DFT results

CrRuFe2 (P4/mmm), +1.6% uniaxial strain along [110] by BEEF-vdW (remark: doubtful) => atomic volume 12.5 Å³ per atom
Mg₂InO₄ (I4/mmm) by GGA-PBEsol => atomic volume 13.0 Å³ per atom
AgCo₃CuAl₃ (P4mm) by GGA-PBEsol => atomic volume 12.8 Å³ per atom
ZrAgAl (P6̄2m) by r²SCAN => atomic volume 18.7 Å³ per atom
Ba₅SrLa₂In₈ (I4/mmm), (100) in-plane biaxial strain of +2% by r²SCAN => atomic volume 37.2 Å³ per atom
Pb₃CdSnTe₅ (R3m), R3m site ordering, fraction of unlike pairs = 29% by GGA-PBEsol => atomic volume 31.6 Å³ per atom
C2H2BClF3N (P-1) by HSE06+D3(BJ) => atomic volume 12.8 Å³ per atom; vs measured: volume = 12.98 Å³/atom (173 K, diffraction)
Mo₂S₂SeTe (P3m1), (0001) in-plane biaxial strain of -1% by rev-vdW-DF2 => atomic volume 19.8 Å³ per atom
IrN (F-43m) by GGA-PBEsol => atomic volume 12.1 Å³ per atom
BaSrMgGa₂Sb₄ (Cm) by GGA-PBEsol => atomic volume 28.0 Å³ per atom
SrZnBiF (P4/nmm), (001) in-plane biaxial strain of +1.5% by r²SCAN => atomic volume 23.0 Å³ per atom
LaZn₂GaAl (Imm2) by PET-OMat-S (machine-learned potential) => atomic volume 20.0 Å³ per atom
MgMn₃SeSTe₂ (Cm) by r²SCAN => atomic volume 28.0 Å³ per atom
IrNiZn₆ (Pmm2) by HSE => atomic volume 13.6 Å³ per atom
MgY₂ (I4/mmm) by r²SCAN => atomic volume 29.7 Å³ per atom
Zn₂LuSbO₆ (C2/m) by r²SCAN => atomic volume 11.7 Å³ per atom
In₂Ga₃As₅ (Imm2), (001) in-plane biaxial strain of +1% by MACE-MPA-0 (machine-learned potential) => atomic volume 26.2 Å³ per atom
LaNiO3 (R-3c), +1.5% biaxial strain in the (0001) plane by r²SCAN+SOC => atomic volume 11.3 Å³ per atom; vs measured: unstrained LaNiO3 (R-3c): volume = 11.25 Å³/atom (diffraction)
Ag₂CdBr₂I₂ (P1) by PET-OMat-S (machine-learned potential) => atomic volume 37.1 Å³ per atom
K₄Cd₄As₂BiSb (I4mm) by AM05 => atomic volume 30.0 Å³ per atom
SrCaTi₄O₁₀ (P1), (100) in-plane biaxial strain of -1% by r²SCAN => atomic volume 12.8 Å³ per atom
CsPo (Pbam) by GGA-PBEsol => atomic volume 44.7 Å³ per atom
Fe3Ir (P4/mmm) by TM => atomic volume 12.4 Å³ per atom
In₂Ga₂Te₃S (Cmmm) by r²SCAN => atomic volume 29.3 Å³ per atom
PtNi7 (P-6m2), -1.2% biaxial strain in the (0001) plane by GGA-PBEsol => atomic volume 10.9 Å³ per atom
Cs₂FeBrF₆ (I4/mmm), +2.4% [110] uniaxial strain by r²SCAN => atomic volume 20.3 Å³ per atom
β-tridymite SiO2 (P63/mmc) by SevenNet-0 (machine-learned potential) => atomic volume 17.3 Å³ per atom; vs measured: volume = 15.23 Å³/atom (diffraction)
InGaZnO₄ (IGZO) (R3m), (112̄0) in-plane biaxial strain of -3% by PET-OMat-S (machine-learned potential) => atomic volume 11.8 Å³ per atom
SnGe14Si (R3m) by r²SCAN => atomic volume 23.4 Å³ per atom
Zr₄ZnC₂Bi (P6̄m2) by LDA => atomic volume 16.9 Å³ per atom
Zr2B3 (Cmcm), -1% uniaxial strain along [001] by r²SCAN => atomic volume 11.5 Å³ per atom
TiCo6Ge6 (P6/mmm), -1.5% uniaxial strain along [0001] by GGA-PBEsol => atomic volume 12.4 Å³ per atom